formula  symmetry  system  measured  method  remark  result
monoclinic Li<sub>2</sub>InRhO<sub>4</sub>  P2/m  -  -  r2SCAN meta-GGA  without LO-TO splitting  highest Γ-point phonon frequency 528 1/cm
KAlSe2  I-42d  -  -  HSE06 hybrid DFT  -  calculated energy gap 3.71 eV
hexagonal Co<sub>3</sub>Si  P6<sub>3</sub>/mmc  +1.2% uniaxial strain along [0001]  -  PET-MAD-S 1.6 (machine-learned potential)  -  total energy per atom referenced to zero strain 1.697 meV per atom; uniaxial normal stress (compression negative) 4.527 GPa
Na2AgPO4  I-42m  -  -  HSE06+BSE  -  lowest direct exciton binding energy 1.547 eV; energy of the first bright exciton 3.379 eV; refractive index at λ = 589 nm from the Bethe–Salpeter equation 1.767
trigonal TiV<sub>3</sub>C<sub>2</sub>  P3m1  on the lattice of TiTa3C2  -  PBEsol+SOC  -  magnetic moment 0.13 μ_B/atom
monoclinic MgV<sub>2</sub>I<sub>6</sub>  C2/m  -  -  rVV10  doubtful  m<sub>h</sub>* (harmonic average over directions) 3.119 m0
hexagonal Hg<sub>3</sub>S<sub>2</sub>Te  P6<sub>3</sub>mc  -  -  PET-OMAD-S (machine-learned potential)  -  softest optical mode frequency at q = 0 (negative if unstable) 11.34 1/cm
monoclinic Hf<sub>2</sub>Zr<sub>4</sub>B<sub>3</sub>C  C2  -  -  PET-OMAD-S (machine-learned potential)  without LO-TO splitting  highest Γ-point phonon frequency 557 1/cm
tetragonal Ta<sub>4</sub>Rh<sub>3</sub>Au  I4/mmm  -  -  PET-OMat-S (machine-learned potential)  -  Voigt–Reuss–Hill shear modulus 81.13 GPa; E<sub>Hill</sub> 216.5 GPa; largest normal-mode wavenumber at the simulation cell's Brillouin-zone center 207.2 1/cm; mixing enthalpy with respect to P4/mmm TaRh and P4/mmm TaAu 1.388 meV per atom; Poisson's ratio ν<sub>H</sub> in the Hill approximation 0.334; longitudinal sound speed in the polycrystalline material 4.555 km/s
hexagonal Ti<sub>5</sub>In  P-62m  -0.5% biaxial strain in the (0001) plane  -  r2SCAN meta-GGA  -  density of states within about 0.2 eV of the Fermi energy 0.820 states/eV per atom; total energy per atom referenced to zero strain 0.693 meV per atom; mean in-plane normal stress in the tension-positive convention -1.207 GPa
Sn3Se4Te2  P3m1  -  -  optB88-vdW  -  calculated energy gap 0.00 eV
Zr6GaGe  P-6m2  -  -  HSE06 hybrid DFT  doubtful: it includes the strain energy of another functional's geometry  ΔH<sub>f</sub> -0.36 eV/atom
Ag2CdSiSe4  Pmn21  -  -  AM05  -  effective mass of electrons 0.09 m0
cubic Laves phase TaCr<sub>2</sub>  -  +0.75% biaxial strain in the (111) plane  -  GGA-PBEsol  without LO-TO splitting  highest Γ-point phonon frequency 416 1/cm
rhombohedral Ga<sub>5</sub>B<sub>2</sub>As<sub>4</sub>Sb<sub>3</sub>  R3m  -  -  SevenNet-l3i5 (machine-learned potential)  without LO-TO splitting  highest Γ-point phonon frequency 583 1/cm
YScAlN3  P3m1  +1.6% uniaxial strain along [1-100], other dimensions held  -  mBJ  -  calculated energy gap 1.26 eV
V2RhSi2  P4/mbm  on the lattice of Ti2RhSi2  -  HISS  -  density of states within about 0.2 eV of the Fermi energy 0.221 states/eV per atom; spin polarisation in the vicinity of the Fermi level -31.91 %; maximum spin magnetic moment on a single atom 1.648 μB
Na3InCl6  R-3  -  -  r2SCAN meta-GGA  -  average high-frequency dielectric constant 2.637; mean long-wavelength refractive index 1.624; birefringence (n<sub>e</sub> − n<sub>o</sub>) 0.037
tetragonal Ga<sub>2</sub>AlBSb<sub>4</sub>  P-42m  -  -  DFT-LDA  -  bulk elastic modulus 65 GPa
monoclinic BaSr<sub>3</sub>Zn<sub>4</sub>In<sub>4</sub>  Pm  -  -  PET-OMat-S (machine-learned potential)  -  softest optical mode frequency at q = 0 (negative if unstable) 41.51 1/cm
NaLiSrSiO4  I-4  -1% biaxial strain in the (001) plane  -  r2SCAN meta-GGA  -  strain along the (001) plane normal 1.278 %
cubic InNiSn  F-43m  -  -  TM  -  density of states within about 0.2 eV of the Fermi energy 0.344 states/eV per atom; mean Fermi velocity ⟨v<sub>F</sub>⟩ 9.893 10⁵ m/s
trigonal Lu<sub>3</sub>As<sub>2</sub>S  P-3m1  -  -  GGA-PBEsol  -  resistivity–mean free path product in the basal plane 19.00 10⁻¹⁶ Ω m²; c-axis resistivity scaling figure of merit (ρ<sub>0λ</sub>) 24.64 10⁻¹⁶ Ω m²; Poisson's ratio ν<sub>H</sub> in the Hill approximation 0.220; longitudinal sound speed in the polycrystalline material 4.351 km/s; transverse elastic wave velocity in the polycrystal 2.608 km/s; Debye temperature (elastic) 311.4 K
orthorhombic TiIrSi<sub>2</sub>  Pmc2<sub>1</sub>  -  -  optPBE-vdW  -  ΔH<sub>f</sub> -0.45 eV/atom
monoclinic Si  C2/m  -  Si (Fd-3m): volume = 20.02 Å³/atom (diffraction)  GFN1-xTB (tight binding)  -  volume per atom 22.9 Å³ per atom
trigonal W<sub>2</sub>CrSe<sub>4</sub>Te<sub>2</sub>  P3m1  -3.6% uniaxial strain along [0001], other dimensions held  -  GW (G₀W₀@HSE06)  not the ground state; doubtful: the differences between the cells may be largely numerical noise or rounding  calculated minimum vertical band gap 1.023 eV
tetragonal BaSrBiF  P4/nmm  on the lattice of BaCaBiF  -  HSEsol  -  calculated minimum vertical band gap 1.138 eV
triclinic Ba<sub>3</sub>SrN<sub>4</sub>Cl<sub>2</sub>  P1  -  -  HSE06 hybrid DFT  -  density of states within about 0.2 eV of the Fermi energy 0.135 states/eV per atom
CdCu2ZnO4  P-42m  -  -  HSE06 hybrid DFT  -  Voigt–Reuss–Hill shear modulus 44.78 GPa; E<sub>Hill</sub> 119.2 GPa; largest normal-mode wavenumber at the simulation cell's Brillouin-zone center 616.7 1/cm; maximum spin magnetic moment on a single atom 0.743 μB; Poisson's ratio ν<sub>H</sub> in the Hill approximation 0.331; longitudinal sound speed in the polycrystalline material 5.222 km/s
hexagonal ordered Mg<sub>0.75</sub>Zn<sub>0.25</sub>O  P-6m2  -0.75% biaxial strain in the (0001) plane  -  PBEsol on HSE06 bands + spin-orbit coupling  -  directionally averaged electron mobility at 300 K 198.4 cm²/(V s); electron mobility (strain-plane average, 300 K) 210.6 cm²/(V s); out-of-plane component of the electron mobility μ<sub>n</sub> under in-plane strain (300 K) 174.2 cm²/(V s)
hexagonal SrGa<sub>2</sub>  P6<sub>3</sub>/mmc  -  -  GGA-PBEsol  -  phonon-limited resistivity along the c axis at 300 K 72.42 uOhm cm; EPC constant λ 0.226; electron mean free path at 300 K 12.64 nm
hexagonal ZrWGe  P-62m  on the lattice of TiWGe  -  HSE03  -  density of states within about 0.2 eV of the Fermi energy 0.734 states/eV per atom